Computed values

MgTi$_{4}$AlC$_{2}$ in P$\bar{6}$m2, #187 by HSE06 → volume 14.5 Å³/atom
VNi$_{2}$ in Cmcm, #63 by SevenNet-0 (machine-learned potential) → volume 11.4 Å³/atom [lab value: VNi2 (Immm): volume = 11.57 Å³/atom (diffraction)]
NbAlCo$_{4}$ in F$\bar{4}$3m, #216 by HSE06 → volume 11.7 Å³/atom
Pt3Al in R-3m by PET-OMat-S (machine-learned potential) → volume 15.0 Å³/atom
LiScCuAl in F$\bar{4}$3m, #216 by HSE06 → volume 15.2 Å³/atom
Ge$_{2}$Si in P$\bar{3}$m1, #164 by Tersoff (force field) → volume 21.7 Å³/atom
Pb$_{4}$GeSn$_{3}$ in Cmm2, #35 by r²SCAN → volume 36.9 Å³/atom
ZrSn in Cmcm, #63 by HSE06 → volume 22.8 Å³/atom